First-principles data

* Au2Al2Se3S [#5]: r²SCAN V/N 23.6 Å3/atom
* thorium tin telluride (ThSnTe3) [#11]: r2SCAN+rVV10 V/N 33.8 Å3/atom
* copper manganese chloride (Cu2MnCl4) [#65]: r2SCAN+U V/N 20.5 Å3/atom
* intermetallic BaPdZn2Ga [#123]: r²SCAN V/N 23.3 Å3/atom
* Li4IBrCl2 [#31]: r2SCAN+rVV10 V/N 23.9 Å3/atom
* strontium platinum zinc germanide (Sr2Pt3ZnGe4) [#115]: r²SCAN V/N 19.7 Å3/atom
* intermetallic SrFeAl11 [#12]: r²SCAN V/N 17.2 Å3/atom
* Rh5Zn4In [P4/mmm]: r²SCAN V/N 13.9 Å3/atom
* ruthenium chromium antimonide (Ru2CrSb) [#225]: r²SCAN V/N 14.9 Å3/atom
* K2PuBr4Cl2 [#12]: r2SCAN+U V/N 34.1 Å3/atom
* intermetallic BaSrPb [#62]: r²SCAN V/N 42.4 Å3/atom
* sodium magnesium tantalum oxide (Na3Mg2TaO6) [#12]: r²SCAN V/N 10.9 Å3/atom
* C10H11NO2S [#2]: r2SCAN+rVV10 V/N 9.5 Å3/atom
* intermetallic La2Zn7In [#115]: r²SCAN V/N 20.2 Å3/atom
* Mg2Pd2Au [Cmc21]: r²SCAN V/N 16.3 Å3/atom
* intermetallic ScTiIrCu [#216]: r²SCAN V/N 15.6 Å3/atom
* NbS3 [Cmcm]: r2SCAN+rVV10 V/N 18.4 Å3/atom
* rubidium thallium zinc chloride (RbTlZn2Cl8) [#2]: r2SCAN+rVV10 V/N 27.0 Å3/atom
* lanthanum magnesium palladium silicide (LaMgPd2Si2) [#164]: r²SCAN V/N 18.8 Å3/atom
* K2AcIO6 [#225]: r²SCAN V/N 16.1 Å3/atom
* RbHgSbCl6 [P312]: r2SCAN+rVV10 V/N 32.1 Å3/atom
* Ag2GaSbS4 [Pmn21]: r²SCAN V/N 23.2 Å3/atom
* Ba(H2Se)(SeH)2 [#26]: r2SCAN+rVV10 V/N 20.3 Å3/atom
* Ta2Te3S [#187]: r2SCAN+rVV10 V/N 25.3 Å3/atom
* intermetallic WPd5Cu4 [#123]: r²SCAN V/N 13.6 Å3/atom
* Am2AuP2O [#12]: r²SCAN V/N 19.8 Å3/atom
* titanium zinc oxide (Ti3ZnO) [#63]: r²SCAN V/N 13.4 Å3/atom
* intermetallic Ta2Rh3Pt3 [#47]: r²SCAN V/N 15.0 Å3/atom
* intermetallic Pr2Pd2Pb [#127]: r²SCAN V/N 24.7 Å3/atom; vs observed: volume 23.81 Å³/atom (diffraction)
* intermetallic CaMgZn4 [#216]: r²SCAN V/N 17.9 Å3/atom
* lanthanum platinum germanide (LaPtGe2) [#63]: r²SCAN V/N 21.2 Å3/atom
* barium silver germanide (Ba3Ag2Ge2) [#12]: r²SCAN V/N 32.1 Å3/atom